First-principles data

Calculations on B11 TiAg in P4/nmm, tetragonal with PBEsol yield a modulus of rigidity (Hill average) of 47.61 GPa, a VRH-averaged elastic modulus E of 126.5 GPa, a C11 of 215.4 GPa, a C12 of 50.16 GPa, a C13 of 101.4 GPa and a C33 of 166.1 GPa.
Calculations on CsCl-type YTl in Pm-3m, cubic with LDA (remark: without LO-TO splitting) yield a highest-frequency Γ mode without LO–TO splitting of 106 cm-1.
With PET-OMAD-S (machine-learned potential), we obtain for zircon-type YAsO4 in I41/amd a bulk modulus B of 133 GPa. When it is measured, the bulk modulus is 142 GPa (zircon, powder, 300 K, high-pressure XRD).
Calculations on AlCu2 in I4/mmm, tetragonal with PBEsol (remark: without LO-TO splitting) yield a highest-frequency Γ mode without LO–TO splitting of 298 cm-1.